* BaPb₃ in #166, biaxially strained by -2.25% in the (0001) plane: PET-OMAD-S (machine-learned potential) E(ε) − E(0) 6.132 meV per atom, average in-plane stress (tensile positive) -1.443 GPa
* PrTiO2S in P4/mmm: MACE-MPA-0 (machine-learned potential) (remark: not the ground state) minimum optical phonon frequency ω_min at the Γ point (imaginary modes negative) -184.7 cm⁻¹
* delta-WN in P-6m2, at 10 GPa: DFT (PBE) cell volume per atom 10 Å³/atom [expt.: WN (P-6m2) at ambient pressure: volume 10.23 Å³/atom (diffraction)]
* TeMoO₆ in #123, pressurized to 6 GPa: DFT (PBEsol) a-axis lattice constant 3.760 Å, cell parameter along the c axis 7.512 Å, crystal density 4.997 g cm⁻³, average nearest-neighbor distance ⟨d_NN⟩ 1.874 Å, shortest Mo–X distance (X in the first shell) 1.864 Å, longest Mo–neighbour distance in the first coordination sphere 1.880 Å
* Si3Ge2Sn in P3m1: DFT (PBE) cell volume per atom 24 Å³/atom
* ilmenite-type MgGeO3 in R-3, +0.75% uniaxial strain along [11-20]: DFT-LDA computed E_g^dir 4.277 eV [expt.: unstrained MgGeO3 (Pbca): optical gap 5.68 eV (polycrystal, 295 K, diffuse reflectance)]
* In6AlP7 in I-4m2: MACE-MPA-0 (machine-learned potential) minimum optical phonon frequency ω_min at the Γ point (imaginary modes negative) 44.60 cm⁻¹
* Ge2N2O in Cmc21, +1% biaxial strain in the (001) plane: DFT-LDA hole effective mass (harmonic mean over directions) 1.655 m_e, E(ε) − E(0) 1.365 meV per atom, average in-plane stress (tensile positive) 1.861 GPa
* AgInCuSn in Pm, +2.4% biaxial strain in the (001) plane, other dimensions held: DFT-LDA (remark: doubtful: this method may have relaxed the cell to another structure than the given one) average DOS within approximately ±0.2 eV of the Fermi level 0.318 states/eV per atom, E(ε) − E(0) 8.099 meV per atom, average in-plane stress (tensile positive) 3.164 GPa
* KTe₂Se₆ in #166: PET-MAD-S 1.6 (machine-learned potential) enthalpy of formation -0.1 eV/atom
* BaAlBO₃F₂ in #190, biaxially strained by -1.5% in the (0001) plane: r²SCAN+D4 (remark: doubtful: the differences between the cells may be largely numerical noise or rounding) electron effective mass m* 0.46 m_e
* Nb2C in P-3m1, +1% biaxial strain in the (0001) plane, other dimensions held: DFT (PBE) (remark: without LO-TO splitting) highest Γ-point phonon frequency 589 cm⁻¹
* RuFe₃Si₄ in #146, biaxially strained by +1% in the (0001) plane: DFT (PBEsol) strain perpendicular to the (0001) plane -0.603 %
* InGaAl₂Sb₄ in #115: DFT (PBE) bulk modulus K 45 GPa
* AlGaN₂ in #156, pressurized to 3 GPa: GW (G0W0 from PBEsol) computed band-gap energy 4.2 eV
* Al₂NbSbO₈ in #8: r2SCAN meta-GGA electron effective mass m* 0.63 m_e